Task: estimate the PET-OMAD-S (machine-learned potential) result for NbMo3 (P2/m).
Answer: enthalpy of formation -0.06 eV per atom

Q: What does DFT (PBE) give for TiTaNbCo9 (Amm2) (uniaxial [100] strain of +1%)?
A: The atomic volume is 11.9 Å^3/atom.

Task: estimate the rSCAN result for Cu2InGaS4 (I-4) (remark: doubtful: it includes the strain energy of another functional's geometry).
Answer: enthalpy of formation -0.69 eV per atom

Task: estimate the DFT (LDA) result for ordered Cd0.5Zn0.5S (P-4m2) (uniaxial [110] strain of +2%).
Answer: mean strain normal to the load axis -0.790 %

Q: What does rSCAN give for Zn2NCl (P3m1) (+2% biaxial strain parallel to (0001), zero out-of-plane strain)?
A: The theoretical VBM–CBM gap is 0.31 eV.
Experiment gives unstrained Zn2NCl (Pna21) a band gap of 3.21 eV.

Task: estimate the DFT (PBEsol) result for Cu2AsF (P-4m2) (remark: without LO-TO splitting).
Answer: highest optical phonon frequency at Γ 292 cm⁻¹

Task: estimate the PBE+D3(BJ) result for TiSn2S2Se4 (P3m1) (uniaxial [11-20] strain of -2%).
Answer: atomic volume 22.8 Å^3/atom

Task: estimate the LAK result for Pd2CoNiSn2Si2 (Pm) (same cell size and shape as Pd2CoNiGe2Si2).
Answer: D(E) averaged from about 0.2 eV below to about 0.2 eV above EF 0.211 states/eV per atom